rVV10 predicts that α-SnO ((001) in-plane biaxial strain of +2%, no out-of-plane cell relaxation) has a strain energy of 7.521 meV per atom and an average in-plane normal stress (+ tensile, − compressive) of 3.073 GPa.
PET-OMat-S (machine-learned potential) gives SnNiAg₂ (P4/nmm, No. 129) an average volume per atom of 17.1 Å3/atom.
PBE+D3(BJ) predicts that In₃Se₂S (Cm, No. 8) (biaxial ε_∥ = +1.5%, (001) plane) has an average volume per atom of 28.8 Å3/atom.
revPBE gives O3-NaVS2 (R-3m) (remark: not the ground state) a ΔH_f of -1.07 eV atom⁻¹.
Experimentally, AuLi2Ge (F-43m) has a volume of 14.68 Å³/atom (diffraction). PBE gives AuLi₂Ge (F-43m, No. 216) an average volume per atom of 15.4 Å3/atom.
PBE predicts that RuHfSr₂O₆ (C2/m, No. 12) (biaxial ε_∥ = -1%, (001) plane) has a net magnetic moment μ of 0.20 Bohr magnetons per atom.
In experiments on BaTiO3 (tetragonal, P4mm), the smallest direct gap is 3.13 eV (single crystal, 298 K, from k^2 extrapolation, optical absorption edge). GLLB-SC gives BaTiO3 (Amm2) a calculated minimum direct energy gap of 4.809 eV.
PBE gives WSnO₅ (Pm, No. 6) (uniaxial strain ε = -2.4% along [001]) (remark: doubtful) a hole eff. mass (directional harmonic avg.) of 2.101 mₑ.
LDA gives a freestanding sheet of BiSbSe₂Te (remark: without LO-TO splitting) a highest Γ-point phonon frequency of 192 cm⁻¹.
PBE predicts that ordered CuTa₀.₅Nb₀.₅O₃ (R3, No. 146) (at 6 GPa) has an electron effective mass m* of 0.55 mₑ.
PBEsol gives GaIn₅P₆ (P-4m2, No. 115) (ε = +2% along [001], all other strain components zero) a calculated electronic band gap of 0.51 eV.
PBE predicts that ordered PdNiGe₀.₅Si₁.₅ (Pm, No. 6) has a density of states within about 0.2 eV of the Fermi energy of 0.342 states/eV per atom.
When InSe (phase not stated) is measured, the band gap is 1.25 eV. PBE+rVV10L predicts that InSe (P6₃/mmc, No. 194) has a calculated electronic band gap of 0.00 eV.
PBE predicts that ordered ScIn₀.₅Ga₀.₅O₃ (R3, No. 146) has a K_0 of 169 GPa.
Measurements on ZrRuSi (P-62m) find a volume of 15.78 Å³/atom (diffraction). r2SCAN predicts that ZrRuSi (P-62m) has an average volume per atom of 15.9 Å3/atom.
PBE+U predicts that CoCs₃F₅ (P4/mbm, No. 127) has an average volume per atom of 24.1 Å3/atom.
When unstrained KMgF3 (Pm-3m) is measured, the volume is 12.70 Å³/atom (diffraction). PBE gives cubic perovskite KMgF3 (Pm-3m) (-0.5% biaxial strain in the (110) plane) an average volume per atom of 13.2 Å3/atom.
PBE+D3(BJ) predicts that Ca₂H₂ClBr (P4mm, No. 99) has a ΔH_f of -1.58 eV atom⁻¹.
r²SCAN+rVV10 predicts that Ga₄P₃ (R-3m, No. 166) (remark: doubtful) has a density of states within about 0.2 eV of the Fermi energy of 0.265 states/eV per atom.
PBE gives Sc3InN4 (Cmmm) a D_calc of 5.324 g cm⁻³ and an average distance from each atom to its closest neighbor of 2.256 Å.
PBEsol gives ZnCd₂Te₃ (I-4m2, No. 119) (uniaxial strain ε = -2% along [001]) (remark: without LO-TO splitting) a highest Γ-point phonon frequency of 174 cm⁻¹.
r2SCAN predicts that Pb2NiWO6 (Fm-3m) (+2% uniaxial strain along [001]) has a net magnetic moment μ of 0.20 Bohr magnetons per atom.
r²SCAN+rVV10 predicts that a freestanding sheet of Ge₃S₂Se₄ (remark: doubtful) has an electron affinity χ of 5.58 eV.
PBE+D3(BJ) predicts that B₂NP (Cm, No. 8) (uniaxial strain ε = -2.4% along [001]) has a strain energy of 7.086 meV per atom and a tension-positive uniaxial stress of -9.488 GPa.